Calculated properties

crystal & space group & method & result & experiment \\
\hline
SrMnO$_{4}$ & P2$_{1}$/c, monoclinic & r²SCAN+U & computed smallest direct band-gap energy E$_{g}$,dir 0.25 eV & - \\
ZnBeS$_{2}$ & Pna2$_{1}$, orthorhombic & r²SCAN & computed smallest direct band-gap energy E$_{g}$,dir 4.06 eV & - \\
SiO$_{2}$ & I-43m, cubic & HSE06 & computed smallest direct band-gap energy E$_{g}$,dir 7.67 eV & SiO2 (P42/mnm): optical gap = 8.75 eV (single crystal, 290 K, optical absorption threshold) \\
CuMgO2 & Cmme & r²SCAN+U+rVV10 & computed smallest direct band-gap energy E$_{g}$,dir 1.40 eV & - \\
MgWN2 & P-6m2 & r²SCAN & computed smallest direct band-gap energy E$_{g}$,dir 2.02 eV & - \\
Na$_{2}$CdSiO$_{4}$ & Pc, monoclinic & HSE06 & computed smallest direct band-gap energy E$_{g}$,dir 4.28 eV & - \\
CdZnIn$_{4}$Se$_{4}$S$_{4}$ & Pm, monoclinic & HSE06 & computed smallest direct band-gap energy E$_{g}$,dir 1.66 eV & - \\
LiSbS$_{2}$ & Pnma, orthorhombic & rev-vdW-DF2 & computed smallest direct band-gap energy E$_{g}$,dir 1.65 eV & - \\
Ba$_{2}$MgS$_{3}$ & Pnma, orthorhombic & HSE06 & computed smallest direct band-gap energy E$_{g}$,dir 3.24 eV; computed E$_{g}$ (with SOC) 3.21 eV & - \\
Cr$_{4}$O$_{5}$F$_{2}$ & C222$_{1}$, orthorhombic & r²SCAN+U+rVV10 & computed smallest direct band-gap energy E$_{g}$,dir 3.15 eV & - \\
Y$_{3}$InS$_{6}$ & Ia-3, cubic & HSE06 & computed smallest direct band-gap energy E$_{g}$,dir 1.85 eV; computed E$_{g}$ (with SOC) 1.82 eV & - \\
CsBiWO6 & Pnma & HSE06 & computed smallest direct band-gap energy E$_{g}$,dir 2.74 eV & - \\
Rb$_{4}$Sn$_{2}$Te$_{7}$ & C2, monoclinic & HSE06 & computed smallest direct band-gap energy E$_{g}$,dir 1.75 eV & - \\
Y$_{3}$Si$_{6}$N$_{11}$ & P4bm, tetragonal & HSE06 & computed smallest direct band-gap energy E$_{g}$,dir 4.38 eV; computed E$_{g}$ (with SOC) 4.34 eV; density ρ 4.13 g cm⁻³; energy above the lowest-energy combination of other phases -47 meV per atom & - \\
Pb$_{2}$UO$_{5}$ & C2/c, monoclinic & HSE06+D3 & computed smallest direct band-gap energy E$_{g}$,dir 3.22 eV; computed E$_{g}$ (with SOC) 2.92 eV; density ρ 9.46 g cm⁻³; energy above the lowest-energy combination of other phases 16 meV per atom & - \\
Sc$_{2}$(SeO$_{3}$)$_{3}$ & P6$_{3}$/m, hexagonal & HSE06 & computed smallest direct band-gap energy E$_{g}$,dir 5.91 eV & - \\
Tl$_{6}$WO$_{12}$ & R-3, rhombohedral & HSE06 & computed smallest direct band-gap energy E$_{g}$,dir 1.36 eV & - \\
K$_{2}$CaCu$_{2}$Ge$_{2}$Se$_{6}$ & C2, monoclinic & r²SCAN & computed smallest direct band-gap energy E$_{g}$,dir 1.60 eV; computed E$_{g}$ (with SOC) 1.58 eV & - \\
SrZrGeO$_{5}$ & C2/c, monoclinic & HSE06 & computed smallest direct band-gap energy E$_{g}$,dir 5.49 eV; computed E$_{g}$ (with SOC) 5.49 eV & - \\
triclinic Mg$_{2}$B$_{2}$O$_{5}$ & - & HSE06 & computed smallest direct band-gap energy E$_{g}$,dir 7.24 eV; density ρ 2.91 g cm⁻³; energy above the lowest-energy combination of other phases -11 meV per atom & density = 2.92 g/cm³ (triclinic) \\
Cd(OH)Cl & P6$_{3}$mc, hexagonal & HSE06+D3 & computed smallest direct band-gap energy E$_{g}$,dir 4.09 eV; computed E$_{g}$ (with SOC) 4.07 eV; density ρ 4.68 g cm⁻³; energy above the lowest-energy combination of other phases -33 meV per atom & - \\
La3N4H3 & R3m & r²SCAN & computed smallest direct band-gap energy E$_{g}$,dir 1.49 eV & - \\
MgNi2O4 & I41/amd & HSE06 & computed smallest direct band-gap energy E$_{g}$,dir 2.36 eV; density ρ 4.95 g cm⁻³; energy above the lowest-energy combination of other phases 69 meV per atom & - \\
ZnInSbTe & Pmn2$_{1}$, orthorhombic & HSE06 & computed smallest direct band-gap energy E$_{g}$,dir 1.08 eV & - \\
KYMgCdSeS$_{3}$ & R3m, rhombohedral & HSE06 & computed smallest direct band-gap energy E$_{g}$,dir 2.92 eV; computed E$_{g}$ (with SOC) 2.75 eV & - \\
Ag$_{3}$TaO$_{4}$ & C2/c, monoclinic & HSE06 & computed smallest direct band-gap energy E$_{g}$,dir 2.88 eV; computed E$_{g}$ (with SOC) 2.69 eV & - \\
Cu$_{3}$Al$_{5}$As$_{2}$Se$_{6}$ & I-43m, cubic & HSE06 & computed smallest direct band-gap energy E$_{g}$,dir 2.36 eV & - \\
InTe & P63/mmc & HSE06 & computed smallest direct band-gap energy E$_{g}$,dir 1.07 eV; computed E$_{g}$ (with SOC) 0.96 eV & InTe (P63/mmc): band gap = 1.8 eV (film, 2 layers, scanning tunnelling spectroscopy) \\
MoO$_{3}$ & Fdd2, orthorhombic & HSE06 & computed smallest direct band-gap energy E$_{g}$,dir 4.48 eV & MoO3 (orthorhombic alpha-MoO3, Pnma): smallest direct gap = 3.2 eV (nanostructure, diffuse reflectance spectroscopy) \\
HfS$_{2}$ & Pnma, orthorhombic & r²SCAN+rVV10 & computed smallest direct band-gap energy E$_{g}$,dir 1.46 eV & - \\
MgSiN$_{2}$ & Pmc2$_{1}$, orthorhombic & HSE06 & computed smallest direct band-gap energy E$_{g}$,dir 4.73 eV & MgSiN2 (Pna21): smallest direct gap = 6.35 eV (film, optical transmittance) \\
ZnRuP$_{2}$O$_{7}$ & P2$_{1}$/c, monoclinic & HSE06 & computed smallest direct band-gap energy E$_{g}$,dir 3.50 eV & - \\